Simulation summary

## cubic Ag2O (space group Pn-3m, #224)
DFT (PBE) results
volume: 18.6 Å³/atom
observed: volume 17.98 Å³/atom (diffraction)